- Rb2TeBr6 (space group I4/m): HSE06 hybrid DFT theoretical band gap 2.68 eV [expt.: Rb2TeBr6 (Fm-3m): optical gap 2.0 eV (300 K, diffuse reflectance)]
- AuC2N3 (space group Cmcm), (001) in-plane biaxial strain of -2.4%: evGW@r²SCAN theoretical band gap 4.39 eV
- CsKAuSb (space group P2_1/m): HSE06 hybrid DFT theoretical band gap 1.15 eV
- Ca2VN3 (space group C2/c): DFT-LDA theoretical band gap 0.47 eV
- stannite-type Cu2CdSiTe4, (110)-plane biaxial strain: +3%, cell clamped out of plane: r2SCAN meta-GGA theoretical band gap 0.44 eV
- ordered Cs2CdSn0.5Si0.5 (space group Amm2): OFR2 theoretical band gap 0.28 eV
- ScInZnSe3 (space group Cmcm): GGA-PBEsol theoretical band gap 1.03 eV
- BiSAt (space group P2_1/m), +3% axial strain in the [100] direction: PBE0 theoretical band gap 2.62 eV
- La5TiIn2N2 (space group I4/mmm): GGA-PBEsol theoretical band gap 0.00 eV
- NbVW (space group P4/nmm): HSE06 hybrid DFT theoretical band gap 0.00 eV
- ordered Ba1.5Sr0.5Pd2Ag (space group C2): AM05 theoretical band gap 0.00 eV
- AgCuHgSnTe4 (space group I-4), at 8 GPa: HSE12s theoretical band gap 0.53 eV